Simulation summary

Formula  Space group  System  Functional  Remark  Result  measured
Co2Pd2Ag5Sn3  P3m1  -  DFT-PBE  doubtful: it includes the strain energy of another functional's geometry  formation enthalpy 0.1 eV atom⁻¹  -
TaWC  P3m1  neutral Ta vacancy, 27-atom cell, from the pure elements  PET-OMAD-S (machine-learned potential)  -  defect formation energy 4.0 eV  -
wurtzite MgTe  P6_3mc  -  DFT-r2SCAN  -  volume 34 Å³ per atom  volume = 32.42 Å³/atom (diffraction)
MnFe  P4/mmm  -  DFT-PBE  doubtful  formation enthalpy 0.2 eV atom⁻¹  -